Calculated properties

[r2SCAN meta-GGA] rutile NbO2: atomic volume = 12 Å³ per atom; vs measured: NbO2 (I41/a): volume 11.59 Å³/atom (diffraction)
[HSE06, of the electrons alone, at long wavelengths] Hf3SiO8 (I-42m): Δn = 0.051, refractive index = 2.033
[r2SCAN meta-GGA] Pb8In15GaO40 (Cm), (010) surface: surface formation energy = 0.8 J m-2
[DFT (PBEsol)] Sr2ZnS3 (#62): net magnetic moment μ = 0.0 μB/atom